Simulation summary

crystal & space group & system & method & remark & result & measured \\
\hline
PbHgSe2 & R3m & - & TPSS & - & calculated smallest direct gap 0.811 eV & - \\
RbWF6 & R-3 & - & DFT (PBEsol) & doubtful: the cells may be in different spin or electronic states, so their differences needn't come from the stated change & density of states within about 0.2 eV of the Fermi level 1.963 states/eV per atom & - \\
cubic BaF$_{2}$ & Fm$\bar{3}$m, cubic & initial structure: fluorite & LAK & - & calculated smallest direct gap 7.107 eV & smallest direct gap = 11.0 eV (far-UV reflectance) \\
TaV3Mo4 & Pmmm & - & HSE06 hybrid DFT & - & volume 14.7 Å³ per atom & - \\
wurtzite ZnO & - & shear strain of +3.6% between the [1$\bar{1}$00] and [11$\bar{2}$0] directions & r2SCANh & - & calculated smallest direct gap 2.070 eV & unstrained ZnO (P63mc): band gap = 3.4 eV \\
V$_{3}$TiRh$_{2}$ & P4mm, tetragonal & - & MS-B86bl & - & density of states within about 0.2 eV of the Fermi level 1.220 states/eV per atom & - \\
AgAlO2 & P63/mmc & - & PBEsol+D3(BJ) & - & volume 10.8 Å³ per atom & volume = 11.09 Å³/atom (diffraction) \\
LiBeSb & P6$_{3}$mc, hexagonal & - & r2SCAN meta-GGA & - & formation energy -0.34 eV per atom & - \\
CdHfN$_{2}$ & R$\bar{3}$m, rhombohedral & - & r2SCAN meta-GGA & doubtful: two programs disagree under PBEsol & birefringence (extraordinary less ordinary index) -0.181 & - \\
K6O2S & P-31m & at 3 GPa & SCAN & - & volume 26.5 Å³ per atom & - \\
LaCN$_{2}$Br & P2$_{1}$/m, monoclinic & - & r2SCAN meta-GGA & - & mean electronic relative permittivity 4.717; long-wavelength refractive index (mean over directions) 2.172 & - \\
Hg$_{2}$MgZn$_{3}$S$_{6}$ & Cm, monoclinic & shear strain of +6.75% between the [001] and [010] directions & DFT (PBEsol) & without LO-TO splitting & highest zone-center phonon 356 cm⁻¹ & - \\
Ag$_{2}$HgGeS$_{3}$Te & Cm, monoclinic & (001) in-plane biaxial strain of +3% & r2SCAN0 & doubtful & calculated smallest direct gap 1.692 eV & - \\
In2AlSb3 & P3m1 & - & PBEsol+D3(BJ) & - & volume 32.1 Å³ per atom & - \\
AlP & P4$_{2}$/mnm, tetragonal & - & sX-LDA & - & lowest optical phonon at the zone centre (negative if imaginary) 47.32 cm⁻¹ & - \\
NbCu$_{3}$ & P4/nmm, tetragonal & - & r2SCAN+SOC & doubtful & density of states within about 0.2 eV of the Fermi level 0.497 states/eV per atom & - \\
Au$_{2}$CuSn & R3m, rhombohedral & (10$\bar{1}$0) in-plane biaxial strain of -1.5% & r2SCAN meta-GGA & without LO-TO splitting & highest zone-center phonon 179 cm⁻¹ & - \\
YPt$_{2}$Al$_{3}$ & P6/mmm, hexagonal & - & r2SCAN meta-GGA & - & resistivity times mean free path, ρλ (along c) 13.90 10⁻¹⁶ Ω m² & - \\
Ir$_{5}$RhSi$_{4}$ & C2/m, monoclinic & (001) in-plane biaxial strain of +3.6% & PET-OMat-S (machine-learned potential) & - & lowest optical phonon at the zone centre (negative if imaginary) 55.32 cm⁻¹ & - \\
Cs$_{2}$ZrCl$_{6}$ & P$\bar{3}$m1, trigonal & - & DFT-LDA & - & formation energy -2.43 eV per atom & Cs2ZrCl6 (Fm-3m): formation enthalpy = -2.294 eV/atom (298 K) \\
Fr2PdH6 & Fm-3m & - & HSE06 hybrid DFT & - & calculated smallest direct gap 4.395 eV & - \\
LaPt$_{4}$Zn & Cmmm, orthorhombic & - & r2SCAN meta-GGA & - & volume 18.3 Å³ per atom & - \\
zinc-blende AlSb & - & - & DFT (PBEsol) & - & mean lattice thermal conductivity at 300 K 43.05 W/(m K); mean lattice thermal conductivity at 300 K with a single isotope of each element 44.05 W/(m K) & thermal conductivity = 0.6 W/(cm K) (298 K, lattice part) \\
BeCdSi2Bi4 & I-4 & - & SG4 & - & formation energy 0.35 eV per atom & - \\
V$_{3}$Mo$_{5}$ & P4/mmm, tetragonal & (001) in-plane biaxial strain of -1.5% & HSE06 hybrid DFT & - & volume 14.1 Å³ per atom & - \\
MnTe & Cmc2$_{1}$, orthorhombic & (100) in-plane biaxial strain of -2.4% & DFT (PBEsol) & - & lattice constant a 4.505 Å; lattice constant b 7.195 Å; lattice constant c 7.012 Å; density 5.334 g/cm³; mean distance to the nearest neighbour 2.639 Å; shortest distance from Te to its first shell of neighbours 2.639 Å & unstrained MnTe (hexagonal, P63/mmc): density = 6 g/cm³ (298 K) \\
Zn$_{2}$GeSiP$_{4}$ & I$\bar{4}$, tetragonal & fixed Zn$_{2}$GeSiAs$_{4}$ cell & r2SCAN meta-GGA & - & calculated band gap 1.31 eV & - \\
NaCdIrH$_{6}$ & F$\bar{4}$3m, cubic & under 5 GPa pressure & PET-OMat-S (machine-learned potential) & - & volume 8.8 Å³ per atom & - \\
NbWSi & Fmmm, orthorhombic & - & r2SCAN meta-GGA & - & volume 15.3 Å³ per atom & - \\
Cu3Au-type Pt$_{3}$Mg & - & - & DFT (PBEsol) & - & density of states within about 0.4 eV of the Fermi level 0.761 states/eV per atom; highest zone-centre vibration of the computed cell 290.5 cm⁻¹ & - \\
RbBa$_{2}$TlI$_{6}$ & R3, rhombohedral & - & PET-OMAD-S+D3(BJ) (machine-learned potential) & doubtful: it relaxed to a cell whose proportions differ from the given one's by over 8% & formation energy -1.72 eV per atom & - \\
Pd$_{3}$Au & I4/mmm, tetragonal & - & HSE12 & without LO-TO splitting & highest zone-center phonon 195 cm⁻¹ & - \\